In3GaSe2S2 (P3m1) by PBE+D3(BJ) => bulk modulus 30 GPa
Ni1 Si1 Ti1 (No. 216) by PET-OMat-S (machine-learned potential) => bulk modulus 139 GPa
Nb1 O6 Sc1 Sr2 (No. 123) by MACE-MPA-0 (machine-learned potential) => bulk modulus 147 GPa
C3 Si1 Ta2 Zr2 (No. 160) by PET-OMAD-S (machine-learned potential) => bulk modulus 199 GPa
Co2 Fe1 Ni4 Pt1 (No. 115) by EAM (force field) => bulk modulus 181 GPa
NbCrP8 (C2) by PET-OMat-S (machine-learned potential) => bulk modulus 113 GPa
Ga1 Li3 (No. 225), keeping the Li3Ag lattice by LDA => bulk modulus 28 GPa
ordered Mg0.4Zn0.6Se (No. 160) by AM05 => bulk modulus 53 GPa
cubic CaTiO3 (Pm-3m) by LDA => bulk modulus 205 GPa [experiment: CaTiO3 (perovskite, Pnma): bulk modulus 177 GPa (isotropic aggregate)]
Fe5Co4Pd (P4/m) by EAM (force field) => bulk modulus 186 GPa
Re1 Sn1 Te6 Ti1 (No. 8) by PET-OMat-S (machine-learned potential) => bulk modulus 20 GPa
Sc2 Se1 Te2 (No. 119) by SevenNet-0 (machine-learned potential) => bulk modulus 48 GPa
Nb (Im-3m), at 2 GPa by BLYP => bulk modulus 169 GPa [experiment: Nb (bcc, Im-3m) at ambient pressure: bulk modulus 170 GPa]
beta-HgS (No. 216) by GGA-PBEsol => bulk modulus 60 GPa [experiment: HgS (phase not stated): bulk modulus 68.6 GPa]
Al4 N5 Y1 (No. 12) by GGA-PBEsol => bulk modulus 186 GPa
Li1 Mg1 (No. 123) by GGA-PBEsol => bulk modulus 26 GPa
ZrSeTe (P63mc) by rVV10 => bulk modulus 34 GPa
NaCl-type YS by GGA-PBEsol => bulk modulus 105 GPa [experiment: bulk modulus 96.95 GPa]
Nb1 Si8 W3 (No. 12) by PET-OMat-S (machine-learned potential) => bulk modulus 205 GPa
PtCoGeSi (Pmn21) by MACE-MPA-0 (machine-learned potential) => bulk modulus 163 GPa
Ge3 N8 Si2 Sn1 (No. 6) by SevenNet-0 (machine-learned potential) => bulk modulus 165 GPa
Fe1 Mn1 Pb4 (No. 97) by MACE-MPA-0 (machine-learned potential) => bulk modulus 53 GPa
wurtzite InSb by PBE+D3(BJ) => bulk modulus 41 GPa [experiment: InSb (zincblende, F-43m): bulk modulus 46 GPa]
Cd1 Sb2 (No. 11) by PET-MAD-S 1.6 (machine-learned potential) => bulk modulus 38 GPa
WO3 (P4/nmm) by r²SCAN => bulk modulus 177 GPa [experiment: WO3 (P21/c): bulk modulus 27 GPa]
Ge2 Re1 (No. 139) by PET-MAD-S 1.6 (machine-learned potential) => bulk modulus 142 GPa
C2 Si1 Ta1 (No. 6) by PET-OMat-S (machine-learned potential) => bulk modulus 195 GPa
PbGeBi2 (R3m) by PET-MAD-S 1.6 (machine-learned potential) (remark: doubtful: it relaxed to a cell whose proportions differ from the given one's by over 8%) => bulk modulus 32 GPa
Cu1 F1 Ge1 P1 (No. 123), keeping the SnCuPF lattice by GGA-PBE => bulk modulus 32 GPa
Bi1 K2 O6 Ta1 (No. 225) by MACE-MPA-0 (machine-learned potential) => bulk modulus 121 GPa
Cl2 K1 Tl1 (No. 164) by PET-MAD-S 1.6 (machine-learned potential) => bulk modulus 19 GPa
MgCO3 (R-3c), on the lattice of MgSiO3 by MACE-MPA-0 (machine-learned potential) => bulk modulus 184 GPa [experiment: unstrained MgCO3 (calcite-type rhombohedral, R-3c): bulk modulus 113.8 GPa (acoustic measurement)]